HfRuCoAl (space group F-43m) (on the lattice of HfRuIrAl) was studied in LDA, where its net magnetization equals 0.00 μB per atom.
Eu2Fe4AsP3 (space group Amm2) (on the lattice of Eu2Pd4AsP3) was studied in r2SCAN, where its net magnetization equals 2.23 μB per atom.
FeCo4Ge3 (space group P4/mmm) was studied in PBEsol, where its net magnetization equals 0.85 μB per atom.
Within PBEsol, L12 Ni3Pd is found to have a net magnetization of 0.60 μB per atom. When Ni0.75Pd0.25 (alloy, Fm-3m) is measured, the saturation moment per atom is 0.59 μB.
Within PBEsol+SOC, K2VCl3F (space group Immm) (remark: not the ground state) is found to have a net magnetization of 0.43 μB per atom.
Within PBEsol+SOC, RbVBr3 (space group P63/mmc) (remark: not the ground state) is found to have a net magnetization of 0.60 μB per atom.
MnRu4Ga3 (space group R-3m) (at the lattice parameters of MnCo4Ga3) was studied in r2SCAN, where its net magnetization equals 0.28 μB per atom.
SrMnIrAs2 (space group F222) was studied in WC, where its net magnetization equals 0.00 μB per atom.
CoRh2Zn (space group Cmmm) (at the lattice parameters of IrRh2Zn) was studied in LDA, where its net magnetization equals 0.37 μB per atom.
Within HISS, MgVO3 (space group Cmcm) (+1.6% (100) biaxial strain, out-of-plane dimension fixed) is found to have a net magnetization of 0.20 μB per atom.
CuC2N2Se2 (space group P-1) (at the lattice parameters of CuC2N2S2) was studied in TASK, where its net magnetization equals 0.14 μB per atom.
Within r2SCAN, Cd2Fe3Si (space group R-3m) ((0001)-plane biaxial strain: +0.8%) is found to have a net magnetization of 1.26 μB per atom.